DFT (r2SCAN) gives FrAl5S8 (C2/m) an atomic volume of 19.7 Å3/atom. r²SCAN+rVV10 gives the thallium mercury hafnium chloride Tl2HgHfCl6 (R3, no. 146) an atomic volume of 32.8 Å3/atom. DFT (r2SCAN) predicts that Mg2Ni6N (Fm-3m) has an atomic volume of 11.0 Å3/atom. r²SCAN+rVV10 predicts that C16H12N2O4S (P-1, no. 2) has an atomic volume of 9.6 Å3/atom. r²SCAN+U predicts that KNaFeO3 (C2/c) has an atomic volume of 13.5 Å3/atom. DFT (r2SCAN) gives intermetallic Au8Zn2Ga (C2/m, no. 12) an atomic volume of 17.0 Å3/atom. DFT (r2SCAN) gives the barium zirconium sulfide BaZr2S4 (Cmcm, no. 63) an atomic volume of 22.7 Å3/atom. DFT (r2SCAN) gives intermetallic La4PtAg3 (Pmm2, no. 25) an atomic volume of 27.9 Å3/atom. DFT (r2SCAN) gives intermetallic Ti5NbGa4 (P4/mmm, no. 123) an atomic volume of 16.1 Å3/atom. DFT (r2SCAN) gives BaCu2In3 (P6/mmm) an atomic volume of 23.1 Å3/atom. DFT (r2SCAN) gives KCOF3 (P21/c, no. 14) an atomic volume of 13.7 Å3/atom. DFT (r2SCAN) gives La3Co3Zn (Cmcm) an atomic volume of 21.6 Å3/atom. DFT (r2SCAN) predicts that LiRhIn2 (Fm-3m) has an atomic volume of 16.9 Å3/atom. r²SCAN+rVV10 gives C12H7FeNO3S3 (P21, no. 4) an atomic volume of 12.6 Å3/atom. DFT (r2SCAN) predicts that intermetallic HfMoCu (P4/nmm, no. 129) has an atomic volume of 16.1 Å3/atom. DFT (r2SCAN) gives intermetallic Fe5Rh (Cmmm, no. 65) an atomic volume of 12.3 Å3/atom. DFT (r2SCAN) predicts that Ti2Fe2Co2InAl (P-4m2) has an atomic volume of 13.4 Å3/atom. DFT (r2SCAN) predicts that intermetallic FeNi3Ir2 (P-1, no. 2) has an atomic volume of 12.2 Å3/atom. r²SCAN+U gives the copper nickel fluoride CuNi2F6 (P42/mnm, no. 136) an atomic volume of 11.1 Å3/atom. r²SCAN+U predicts that the cesium copper chromium fluoride Cs2Cu3CrF12 (R-3m, no. 166) has an atomic volume of 15.0 Å3/atom. r²SCAN+rVV10 predicts that C18H16Cl2N2O2 (P-1, no. 2) has an atomic volume of 9.9 Å3/atom. DFT (r2SCAN) gives the calcium tantalum arsenide CaTaAs2 (R-3m, no. 166) an atomic volume of 21.1 Å3/atom. DFT (r2SCAN) predicts that Li2In(HPO4)(PO4) (P21, no. 4) has an atomic volume of 10.7 Å3/atom. DFT (r2SCAN) gives β-AgI3O8 an atomic volume of 16.4 Å3/atom. When AgI3O8 (I-4) is measured, the volume is 16.15 Å³/atom (293 K, diffraction).